With PET-OMat-S+D3(BJ) (machine-learned potential), we obtain for ordered GaSe₀.₂₅S₀.₇₅ (P3m1, no. 156) ((0001) biaxial strain, ε = +0.5%) a volume of 22.4 Å³ per atom.

With PBEsol, we obtain for L10-ordered GaMn a volume of 12.9 Å³ per atom.

Calculations on rutile HfO₂ with r²SCAN yield a volume of 12.4 Å³ per atom. In the lab, HfO2 (P21/c) shows a volume of 11.53 Å³/atom (diffraction).

Calculations on intermetallic LiMg₁₄Zr (Amm2, no. 38) with PET-OMat-S (machine-learned potential) yield a volume of 22.5 Å³ per atom.

With r²SCAN, we obtain for AuAgSSe (R3m, no. 160) a volume of 23.9 Å³ per atom.

With MACE-MPA-0 (machine-learned potential), we obtain for rock-salt LaAs ((001) biaxial strain, ε = -3%) a volume of 28.3 Å³ per atom. Measurements on unstrained LaAs (Fm-3m) find a volume of 28.72 Å³/atom (diffraction).

With PBE+U, we obtain for NiNa₂C₂O₆ (R3̄, no. 148) a volume of 10.6 Å³ per atom.

With PBE, we obtain for intermetallic NbMo₇ (Im3̄m, no. 229) a volume of 16.0 Å³ per atom.

With r²SCAN, we obtain for rock-salt VC (Fm3̄m, no. 225) ((001) biaxial strain, ε = +0.8%) a volume of 9.0 Å³ per atom. In the lab, unstrained VC (Fm-3m) shows a volume of 9.14 Å³/atom (diffraction).

With PBE+D3(BJ), we obtain for aurivilliusite (Hg₂OI) a volume of 25.8 Å³ per atom. In the lab, it shows a volume of 25.21 Å³/atom (diffraction).

Calculations on BiK₂SbF₁₂ (Cmmm, no. 65) (-1.5% strain applied along the [100] axis) with PBE+D3(BJ) yield a volume of 17.9 Å³ per atom.

With PET-OMat-S (machine-learned potential), we obtain for ordered IrGe₀.₂₅Si₀.₇₅ (Pm, no. 6) a volume of 14.9 Å³ per atom.

With PBE, we obtain for diamond cubic Si (Fd-3m) a volume of 20.5 Å³ per atom. In experiments on Si (Fd-3m), the volume is 20.02 Å³/atom (diffraction).

With PBE, we obtain for AlWN₂ (aluminum tungsten nitride) (P3̄m1, no. 164) a volume of 9.4 Å³ per atom.

With PBE, we obtain for ordered Sn₀.₅Ge₀.₅O₂ (P2₁/c, no. 14) a volume of 11.1 Å³ per atom.

With PET-MAD-S 1.6 (machine-learned potential), we obtain for C40 CrSi₂ a volume of 11.7 Å³ per atom. Experiment gives it a volume of 12.02 Å³/atom (diffraction).

With r²SCAN, we obtain for ordered Hg₀.₅Zn₀.₅S (P6₃mc, no. 186) (+2.25% strain applied along the [11̄00] axis) a volume of 22.8 Å³ per atom.

With PBE, we obtain for ordered AlAs₀.₅P₀.₅ (P4̄m2, no. 115) a volume of 22.2 Å³ per atom.

With rev-vdW-DF2, we obtain for ordered SnS₀.₂₅Se₀.₇₅ (Pm, no. 6) a volume of 26.6 Å³ per atom.

Calculations on Hg₆S₃SeTe₂ (P3m1, no. 156) with PW91 yield a volume of 29.7 Å³ per atom.

Calculations on ordered HfSn₀.₅Ge₀.₅O₄ (P2/m, no. 10) with SevenNet-0 (machine-learned potential) yield a volume of 11.9 Å³ per atom.

With GFN1-xTB (tight binding), we obtain for Ga4As3Sb (Pmm2) a volume of 25.2 Å³ per atom.

Calculations on TiS2 (P63/mmc) with r2SCAN+rVV10 yield a volume of 19.6 Å³ per atom. In experiments on TiS2 (C2/m), the volume is 39.12 Å³/atom (diffraction).

Calculations on AlB₄N₅ (R3m, no. 160) ((101̄0) biaxial strain, ε = +2%) with PBEsol yield a volume of 7.0 Å³ per atom.